Zn3In2Se6 (R3) (+0.75% uniaxial strain along [11-20]) was studied in HSE06, where its volume equals 26 Å³/atom.

PS2 (C2/m) was studied in HSE06+D3, where its volume equals 19 Å³/atom.

TaTiSi2 (R-3m) was studied in PBEsol, where its volume equals 16 Å³/atom.

magnesium cyanamide (R-3m) (-1% biaxial strain parallel to (11-20)) was studied in PBEsol, where its volume equals 11 Å³/atom.

Zr3Pt2S7Se3 (P3m1) was studied in rev-vdW-DF2, where its volume equals 22 Å³/atom.

Within optPBE-vdW, LaCu (P63/mmc) is found to have a volume of 26 Å³/atom.

Sc4Co2NiZn (R-3m) was studied in HSE06, where its volume equals 16 Å³/atom.

TiTaCoSi2 (I-4m2) was studied in PBEsol, where its volume equals 15 Å³/atom.

Within HSE06, Ba2MgS2Br2 (I4/mmm) (+1.2% biaxial strain parallel to (001)) is found to have a volume of 30 Å³/atom.

Within SevenNet-0 (machine-learned potential), TaW2Ge (Ama2) is found to have a volume of 16 Å³/atom.

MnFePtNi9 (P4mm) was studied in PBEsol, where its volume equals 11 Å³/atom.

MnPdNi (C2/m) (at 5 GPa) was studied in SevenNet-l3i5 (machine-learned potential) (remark: doubtful: it relaxed to a cell whose proportions differ from the given one's by over 8%), where its volume equals 13 Å³/atom.

ZnCd3Ta2Pd18 (I4mm) was studied in HSE06, where its volume equals 16 Å³/atom.

Within PET-OMat-S (machine-learned potential), Sr2HfNiO6 (P4/mmm) (-1.5% biaxial strain parallel to (110)) is found to have a volume of 13 Å³/atom.

Within rVV10, B1 aluminum nitride (under uniaxial strain of +0.75% in the [001] direction) is found to have a volume of 9 Å³/atom. Experiment gives unstrained AlN (P63mc) a volume of 10.43 Å³/atom (diffraction).

Within PET-OMAD-S (machine-learned potential), WZn6 (Fm-3m) is found to have a volume of 16 Å³/atom.